formula & symmetry & case & functional & remark & result & experimental value \\
\hline
tetragonal LaScGe & I4/mmm & - & r²SCAN & - & volume 25.9 Å³/atom & - \\
orthorhombic ordered Cd0.2Hg0.4Zn0.4S & Imm2 & -0.75% (010) biaxial strain & r²SCAN & - & lattice constant a 3.972 Å; lattice constant b 20.49 Å; lattice constant c 5.631 Å; density 5.832 g/cm³; mean distance to the nearest neighbour 2.410 Å; shortest distance from Hg to its first shell of neighbours 2.543 Å & - \\
orthorhombic FeTeS & Pmn2_1 & sheared by +4.5% between the [001] and [100] axes & GGA-PBEsol & without LO-TO splitting & top optical phonon 364 cm-1 & - \\
YLuO3 & P3m1 & - & GW (G₀W₀@PBE) & doubtful & computed smallest direct gap 4.419 eV & - \\
MnSe & R-3m & +2% biaxial strain in the (11-20) plane, other dimensions held & GGA-PBEsol & - & mean distance to the nearest neighbour 2.674 Å; shortest distance from Mn to its first shell of neighbours 2.674 Å; longest distance from Mn to its first shell of neighbours 2.700 Å & - \\
tetragonal Hf4MnSb & P4/mcc & - & GGA-PBE & - & net moment 0.00 μB/atom & - \\
triclinic Cd3Br4Cl2 & P-1 & - & r2SCAN+D3(BJ) & - & mean electron mass 0.32 m_e & - \\
monoclinic InGa3Al2P6 & Pm & +1.5% uniaxial deformation along [010] & r²SCAN & - & hole mass (harmonic mean over directions) 0.279 m_e & - \\
B11 ZrAg & P4/nmm & - & DFT-LDA & - & density of states within about 0.2 eV of the Fermi level 0.552 states/eV per atom; mean Fermi velocity 5.054 10⁵ m/s & - \\
trigonal Zn6SSe5 & P3m1 & - & PET-OMat-S (machine-learned potential) & - & elastic constant C44 23.56 GPa; Poisson's ratio (Hill average) 0.291; longitudinal speed of sound in a polycrystal 4.356 km/s; transverse speed of sound in a polycrystal 2.364 km/s; elastic Debye temperature 275.8 K & - \\
cubic HfCo2 & Fd-3m & P = 6 GPa & DFT-LDA & - & volume 12.2 Å³/atom & HfCo2 (Fd-3m) at ambient pressure: volume 13.68 Å³/atom (diffraction) \\
tetragonal ordered SrHf0.5Zr0.5O3 & P4/mmm & - & SevenNet-0 (machine-learned potential) & - & volume 14.5 Å³/atom & - \\